Computed values

- Mg2CdZn2O5 (R3m): DFT (PBE) E_form -1.80 eV atom⁻¹
- RuIr3Sn4 (R3, #146): DFT (PBE) (remark: doubtful: it includes the strain energy of another functional's geometry) E_form -0.03 eV atom⁻¹
- tausonite (strontium titanate), +4.5% biaxial strain in the (001) plane: DFT (LDA) volume 12.3 Å3/atom; vs observed: unstrained SrTiO3 (Pm-3m): volume 11.91 Å³/atom (diffraction)
- ordered Si0.375Ge0.625 (P-43m, #215): DFT (LDA) harmonic average of the effective mass of holes over crystal directions 0.126 m0
- IrCo2Ni (P3m1), +0.5% uniaxial strain along [1-100]: DFT (PBE) volume 12.2 Å3/atom
- HfOS (P213): DFT (LDA) harmonic average of the effective mass of holes over crystal directions 0.592 m0
- 2H-aluminum phosphide: DFT (r2SCAN) wavenumber of the lowest-lying optical phonon at the Brillouin zone centre (negative if imaginary) 111.7 1/cm
- MnNiAgGe (F-43m): DFT (PBEsol) volume 13.9 Å3/atom
- L12 Pd3Pt (Pm-3m, #221): SevenNet-l3i5 (machine-learned potential) volume 15.5 Å3/atom
- ordered ZrS1.25Se0.25Te0.5 (P3m1, #156), at 2 GPa: rev-vdW-DF2 calculated band gap 0.00 eV
- Sc2InN3 (I4/mmm, #139): DFT (r2SCAN) calculated band gap 0.92 eV
- TiGeO4 (P21/c, #14), -4.5% uniaxial strain along [100], other dimensions held: DFT (LDA) calculated smallest direct gap 1.572 eV
- 3R-molybdenum ditelluride: optB88-vdW volume 27.3 Å3/atom; vs observed: MoTe2 (P63/mmc): volume 24.96 Å³/atom (diffraction)
- PdGeAs (F-43m, #216): MACE-MPA-0 (machine-learned potential) E_form -0.20 eV atom⁻¹
- InPb2VO6 (Amm2, #38): PET-MAD-S 1.6 (machine-learned potential) volume 14.3 Å3/atom
- Pb2NbTiO6 (P4/mmm, #123): AM05 calculated band gap 0.00 eV